GFN1-xTB (tight binding) gives Nb₃MoS₇Se [P3m1] a density of states within about 0.4 eV of the Fermi level of 0.726 states/eV per atom. DFT (PBEsol) gives β-platinum dioxide (+2.4% (001) biaxial strain) a volume of 10.9 Å³ per atom. DFT (PBEsol) predicts that Zr2CoCu [Pm] has a density of states within about 0.2 eV of the Fermi level of 0.897 states/eV per atom and a mean Fermi velocity of 2.291 10⁵ m/s. PET-OMat-S+D3(BJ) (machine-learned potential) gives CdZnO2 [Cm] (-3% biaxial strain in the (001) plane, other dimensions held) an energy relative to the unstrained cell of 19.66 meV/atom and a mean in-plane stress, positive in tension of -7.849 GPa. HSE06@PBE gives SnPbHf₂O₆ [Amm2] (-1% (010) biaxial strain) a computed band gap of 3.25 eV. SCC-DFTB (tight binding) predicts that 4H hexagonal silver (initialized in the P63/mmc phase) has a volume of 19.3 Å³ per atom. Measurements on it find a volume of 18.04 Å³/atom (diffraction). DFT (PBEsol) gives CaTiCl₅ [C2/c] a shortest distance from Ti to its first shell of neighbours of 2.338 Å and a longest distance from Ti to its first shell of neighbours of 2.428 Å. DFT (r2SCAN) gives Sn4Ge7Si [P3m1] (+0.75% shear strain between [0001] and [11-20]) a mean distance to the nearest neighbour of 2.525 Å, a shortest distance from Sn to its first shell of neighbours of 2.587 Å and a longest distance from Sn to its first shell of neighbours of 2.836 Å. MACE-MPA-0 (machine-learned potential) predicts that HfGe2SiO8 [C2/m] has a lowest optical phonon at the zone centre (negative if imaginary) of 96.99 cm⁻¹. PET-OMAD-S (machine-learned potential) gives Hf₃WCN₃ [P4mm] a shear modulus (Hill average) of 137.2 GPa, a Young's modulus (Hill average) of 351.9 GPa, an elastic constant C11 of 449.8 GPa, an elastic constant C12 of 243.1 GPa, an elastic constant C13 of 112.2 GPa and an elastic constant C33 of 587.0 GPa. DFT (PBE) gives LiPN2 [I-42d] (-0.5% biaxial strain in the (001) plane) (remark: without LO-TO splitting) a top optical phonon of 1019 cm⁻¹. DFT (PBEsol) predicts that Pt₃NiAl₄ [R3] has a volume of 13.9 Å³ per atom.